DFT results

Experiment gives CoPS (pyrite-type derivative, tetragonal) a density of 5.08 g/cm³ (298 K, X-ray density). r2SCAN predicts that CoPS (P21/c) has a crystal density of 5.13 g/cm³, an energy relative to competing phases of 176 meV per atom, a crystal binding energy relative to isolated atoms of 4.12 eV atom⁻¹ and a DOS(EF) of 0.07 per eV per atom.
r2SCAN predicts that ThPt2 intermetallic (I4/mmm) (no spin) has a crystal density of 16.36 g/cm³, a crystal binding energy relative to isolated atoms of 7.09 eV atom⁻¹ and a DOS(EF) of 0.295 per eV per atom.
Measurements on Fe2MnSi (Fm-3m) find a saturation moment per atom of 0.65 μB (magnetization). r2SCAN gives Fe2MnSi (P4/mmm) a maximum local moment m_max of 2.70 μ_B, a saturation magnetization of 1.81 T, an abs(P(EF)) of 25 % and an energy gain of the FM state over the most stable alternative spin configuration of 58 meV per magnetic atom.
r2SCAN gives Rh2BiTe (rhodium bismuth telluride) (P-6m2) an average volume per atom of 20 Å^3/atom.
PBE predicts that K4CaEuTe4 (potassium calcium europium telluride) (I222) has a calculated band gap Eg of 0.4 eV.
HSE06 gives Hf1 O6 Sr1 Te1 (P312) a calculated Eg (direct) of 4.84 eV and a crystal density of 6.11 g/cm³.
r²SCAN+rVV10 gives Rb3Au3Sb2 (rubidium gold antimonide) (R-3m) an exothermicity of the O2 uptake reaction of 5.37 eV per molecule and an O2 uptake by weight in the first reaction step of 2.2 %.
PET-OMat, Reuss's bound at 300 K (on a structure that the potential relaxed and DFT didn't) predicts that KCuMn2O6 (Cmcm) has a KR (300 K, MLIP) of 42 GPa.